Simulation summary

compound & symmetry & theory & atomic volume [Å³ per atom] & expt. \\
\hline
hexagonal hafnium tantalum boride Hf$_2$TaB$_6$ & P6/mmm, No. 191 & DFT (r2SCAN) & 10 & - \\
trigonal intermetallic ScAg$_3$Zn$_8$ & P3m1, No. 156 & DFT (LDA) & 14 & - \\
orthorhombic potassium platinum arsenide K$_2$PtAs$_2$ & Cmcm, No. 63 & DFT (r2SCAN) & 28 & - \\
MgPd7As2 & I4/mmm & DFT (r2SCAN) & 16 & - \\
Ca2Zn5Si & Cmcm & DFT (r2SCAN) & 19 & - \\
tetradymite (Bi14Te13S8) & R-3 & r2SCAN+rVV10 & 32 & - \\
monoclinic ZrNa$_2$GeO$_5$ & P2$_1$/c, No. 14 & DFT (r2SCAN) & 13 & volume = 13.09 Å³/atom (diffraction) \\
monoclinic yttrium bismuth telluride Y$_5$BiTe$_5$ & Cm, No. 8 & r2SCAN+rVV10 & 31 & - \\